Computed values

Formula  Symmetry  Case  Theory  Remark  Computed smallest direct gap [eV]  measured
rhombohedral FeMg3S8  R-3  -  GW (G0W0@PBE)  -  1.395  -
tetragonal CsInCl4  P4_2/nmc  -  PBE  -  3.829  -
rhombohedral AlIn2GaO6  R3  -  PBEsol  -  2.105  -
In3ScO6  R3  +4.5% shear strain between [1-100] and [11-20]  HSE03  -  3.309  -
α-GaN  -  -  LDA  -  1.721  band gap = 3.39 eV (bulk)
trigonal GaAl2P3  P3m1  -  GW (G0W0@PBE)  -  2.992  -
HfZrCl8  P2  -1.5% biaxial strain in the (001) plane  HSE06@PBE  -  5.205  -
BaSrZr2O6  P4/mmm  -  revPBE  -  3.337  -
h-BN  P6_3/mmc  shear strain of +2.25% between the [1-100] and [11-20] directions  GLLB-SC  -  6.362  BN (hexagonal (h-BN), P63/mmc): smallest direct gap = 6.45 eV (film, doped, 300 K, photocurrent excitation spectroscopy)
rhombohedral Bi2Se3  R-3m  +3% biaxial (0001) strain at constant perpendicular cell length  PBE+D3(BJ)  doubtful: the gap is so narrow that the bands may be crossed or inverted  0.144  unstrained Bi2Se3 (R-3m): optical gap = 0.29 eV (295 K, onset of interband absorption in infrared transmittance)
rhombohedral Hf3SSe5  R3  (0001)-plane biaxial strain: +0.5%  optB88-vdW  -  1.353  -
tetragonal AlBAs2  P-4m2  -  HSE06  -  1.444  -